First-principles data

DFT (LDA) gives tetragonal ordered AlP0.4Sb0.6 (space group I-4m2, tetragonal) a computed E_g (direct) of 0.619 eV. DFT-HSE06 predicts that tetragonal MgGeN2 (space group I-42d, tetragonal) has a computed E_g (direct) of 3.996 eV and a hole effective mass m_h* harmonically averaged over directions of 0.580 m₀. Experiment gives MgGeN2 (Pna21) a band gap of 4.28 eV (film, optical transmittance). GW (G₀W₀@PBE) gives a two-dimensional crystal of monoclinic MoWS3Te (space group Pm, monoclinic) (1L) a computed E_g (direct) of 2.316 eV. DFT-HSE06 gives a (010)-oriented monoclinic AlGa2P3 surface (space group Cc, monoclinic) (d_slab = 17.3 Å) a computed E_g (direct) of 2.429 eV. HSE03 predicts that the (110) surface of Be2SeTe (space group I-42d) (9.5 Å film) has a computed E_g (direct) of 2.962 eV. DFT-HSE06 gives a (110)-oriented monoclinic YHOSe surface (space group P21/m, monoclinic) (d_slab = 12.5 Å) a computed E_g (direct) of 2.669 eV. DFT-HSE06 predicts that a two-dimensional crystal of orthorhombic ordered GeSe0.5Te0.5 (space group Pmc21, orthorhombic) (3-layer) (remark: doubtful: the cells may differ in a second way, such as a distortion that only some of them made, so their differences needn't come from the stated change) has a computed E_g (direct) of 0.677 eV. HSE03+SOC predicts that the (010) surface of Cs2NaVO4 (space group P21/m) (6.1 Å film) has a computed E_g (direct) of 4.536 eV. DFT-r2SCAN gives a (100)-oriented monoclinic La3NOS2 surface (space group C2/m, monoclinic) (d_slab = 7.8 Å) a computed E_g (direct) of 1.603 eV. DFT-PBEsol predicts that orthorhombic InSbSe3 (space group Pnma, orthorhombic) has a computed E_g (direct) of 1.102 eV. When it is measured, the band gap is 0.92 eV (optical measurement). DFT-PBEsol predicts that NaLiNb2Se4 (space group P-3m1) has a computed E_g (direct) of 1.380 eV. DFT-r2SCAN gives rhombohedral ZrCaO3 (space group R3c, rhombohedral) a computed E_g (direct) of 5.033 eV. DFT-HSE06 gives a (010)-oriented orthorhombic HfO2 surface (space group Pbcn, orthorhombic) (d_slab = 11.4 Å) a computed E_g (direct) of 5.785 eV. When bulk HfO2 (monoclinic, P21/c) is measured, the smallest direct gap is 5.61 eV (powder, 300 K, diffuse reflectance). HSEsol predicts that a (010)-oriented monoclinic InHg2AgS4 surface (space group Cm, monoclinic) (d_slab = 8.2 Å) has a computed E_g (direct) of 2.110 eV. WC gives a (110)-oriented orthorhombic ZnHgSSe surface (space group P2221, orthorhombic) (d_slab = 16.3 Å) a computed E_g (direct) of 0.820 eV. PBEsol+D3(BJ) predicts that the (001) surface of AlP (space group P42/mnm) (15.6 Å film) has a computed E_g (direct) of 1.942 eV. In experiments on bulk AlP (cubic, F-43m), the smallest direct gap is 3.6 eV (4.2 K, at Γ point). rev-vdW-DF2 gives triclinic ReSeTe (space group P-1, triclinic) a computed E_g (direct) of 0.978 eV. r²SCAN+D3(BJ)-ATM predicts that rhombohedral Y2CBr2 (space group R-3m, rhombohedral) has a computed E_g (direct) of 1.214 eV. DFT-HSE06 predicts that a (100)-oriented tetragonal TiSiC2 surface (space group P-4m2, tetragonal) (d_slab = 14.3 Å) has a computed E_g (direct) of 1.383 eV. DFT-HSE06 gives a (100)-oriented tetragonal ZnCd4SeTe4 surface (space group I-4m2, tetragonal) (d_slab = 9.0 Å) a computed E_g (direct) of 2.122 eV. DFT-HSE06 gives a (101)-oriented α-cristobalite SiO2 surface (space group P41212, tetragonal) (d_slab = 12.3 Å) a computed E_g (direct) of 7.334 eV. In the lab, bulk SiO2 (P42/mnm) shows an optical gap of 8.75 eV (single crystal, 290 K, optical absorption threshold). DFT-HSE06 predicts that cubic CoU (space group I213, cubic) has a computed E_g (direct) of 0.158 eV. HSEsol gives a (100)-oriented tetragonal AuCuCs2Cl2Br4 surface (space group I4/mmm, tetragonal) (d_slab = 7.5 Å) a computed E_g (direct) of 2.045 eV. DFT-HSE06 gives a film, in (11-20) orientation, of BiTlNaRb (around 11 Å in thickness, indices relative to the ordered structure's axes) a computed E_g (direct) of 1.107 eV. DFT-HSE06 predicts that a (010)-oriented orthorhombic TeO2 surface (space group Fdd2, orthorhombic) (d_slab = 10.6 Å) has a computed E_g (direct) of 4.831 eV. As measured, bulk TeO2 (alpha-TeO2 (paratellurite), P41212) has a smallest direct gap of 3.79 eV (powder, diffuse reflectance spectroscopy). sX-LDA predicts that orthorhombic TaScO4 (space group Pmn21, orthorhombic) has a computed E_g (direct) of 5.610 eV. MS1 gives a film, in (100) orientation, of Bi2CsF7 (~7 Å thick, indexed on the ordered crystal's axes, outermost F replaced by Br) a computed E_g (direct) of 3.568 eV. DFT-HSE06 predicts that a (010)-oriented orthorhombic MgBaF4 surface (space group Cmc21, orthorhombic) (d_slab = 21.9 Å) has a computed E_g (direct) of 8.599 eV. Experimentally, bulk MgBaF4 (Cmc21) has an optical gap of 9.5 eV (absorption onset from transmission and excitation spectra). DFT-HSE06 gives a film, in (11-20) orientation, of AuAgCa2As2 (~9 Å thick, outermost Ag replaced by Cu) a computed E_g (direct) of 1.129 eV. optPBE-vdW gives a (11-20)-oriented trigonal GaB3N3P surface (space group P3m1, trigonal) (d_slab = 4.3 Å) a computed E_g (direct) of 0.574 eV. DFT-PBEsol gives a (110)-oriented half-Heusler RhTiSb surface (d_slab = 8.6 Å) a computed E_g (direct) of 0.194 eV. DFT-PBEsol gives orthorhombic CdZn2O3 (space group Cmc21, orthorhombic) a computed E_g (direct) of 0.205 eV.